Computed values

compound	space group	case	method	remark	result	experiment
ordered In0.5Al0.5Sb	P3m1	uniaxial strain ∥ [11-20]: +2%	PBEsol+D3(BJ)	-	calculated E_gap 0.21 eV	-
ReSTe	F-43m	+4.5% shear, axes [001] and [110]	DFT-PBE	-	mean NN distance 2.500 Å; min. Te–1NN distance 2.793 Å; maximum first-shell Te–neighbour separation r_max 2.860 Å	-
AlCu	R-3m	-	DFT-PBE	-	DOS near E_F (about ±0.2 eV) 0.333 states/eV per atom	-
SnGe2HfO8	Cmm2	-	PET-MAD-S 1.6 (machine-learned potential)	-	K_0 223 GPa	-
InAg	P4/mmm	under biaxial strain of +0.5% in the (100) plane	PET-OMat-S (machine-learned potential)	-	strain energy 0.117 meV/atom; avg. in-plane stress (+ = tension) 0.164 GPa	-
Sn2ZrS6	C2/m	under biaxial strain of -0.75% in the (001) plane	GLLB-SC	-	m_e* 0.80 m0	-
beta-BiAsO4	-	-	SevenNet-l3i5 (machine-learned potential)	-	cell volume per atom 13.1 A^3/atom	volume = 12.58 Å³/atom (diffraction)
TiP	Fm-3m	-	AM05	-	cell volume per atom 14.9 A^3/atom	-
ordered Mg0.5Cd1.5CuO3	P3m1	-	SevenNet-l3i5 (machine-learned potential)	-	cell volume per atom 14.1 A^3/atom	-
FeCo	Pm-3m	-	DFT (LDA)	-	magnetization M 2.15 μB per atom	saturation moment per atom = 2.5 μB (ordered CsCl type, 298 K, atomically ordered, approximate value)
MgP2TiTe6	C2	-	PBE+D3(BJ)	not the ground state	cell volume per atom 27.9 A^3/atom	-
NbRuMn2O6	R3	-	MACE-MPA-0 (machine-learned potential)	not the ground state	lowest q = 0 optical phonon frequency ν_opt (minus sign if imaginary) 98.64 cm-1	-
ZrBaGe2	Pmn21	uniaxial strain ∥ [010]: +2%, transverse dimensions constant	rSCAN	-	DOS near E_F (about ±0.2 eV) 0.534 states/eV per atom	-
4H-SiC	P63mc	started as P63mc	GFN1-xTB (tight binding)	-	Debye characteristic temperature from elastic data 994.6 K	Debye temperature = 1300 K (4H, 300 K)
NiSi2	Fm-3m	pressurized to 16 GPa	DFT-PBE	-	DOS near E_F (about ±0.2 eV) 0.284 states/eV per atom; Fermi-surface average of v_F 6.274 10⁵ m/s	-
zinc-blende CdS	F-43m	uniaxial strain ∥ [001]: -2%	DFT-PBEsol	doubtful	mean high-frequency relative permittivity 6.481; n_avg (long-wavelength limit, mean over directions) 2.546	unstrained CdS (hawleyite, F-43m): refractive index = 2.5 (at 589 nm); unstrained CdS (zincblende, F-43m): electronic permittivity = 5.27
ordered Ge0.5Sn2.5N4	F-43m	uniaxial strain ∥ [001]: +3%	DFT-PBEsol	-	strain energy 6.912 meV/atom; uniaxial stress σ (positive in tension) 6.005 GPa	-
TiHfSr3O7	I4mm	under biaxial strain of -1% in the (110) plane	DFT-r2SCAN	-	(110) out-of-plane strain 0.692 %	-
CuAlCr4S8	F-43m	-1.5% biaxial strain in the (001) plane	PBE0	-	calculated E_gap 2.16 eV	-
ordered MgS0.875Se0.125	P3m1	-	MACE-MPA-0 (machine-learned potential)	-	cell volume per atom 23.7 A^3/atom	-
Y2Ga3AlN6	P3m1	-	PBE0	-	calculated smallest direct gap 3.312 eV	-
MnP-type FeAs	-	biaxially strained by +3% in the (001) plane, cell otherwise fixed	DFT-PBEsol	-	mean NN distance 2.338 Å; min. Fe–1NN distance 2.338 Å; maximum first-shell Fe–neighbour separation r_max 2.488 Å	-
Al5RuW2	P4/mmm	-	MACE-MPA-0 (machine-learned potential)	-	lowest q = 0 optical phonon frequency ν_opt (minus sign if imaginary) -83.33 cm-1	-
NiAl3	R-3m	+1.5% uniaxial strain along [0001]	DFT-PBE	-	average transverse strain -0.543 %	-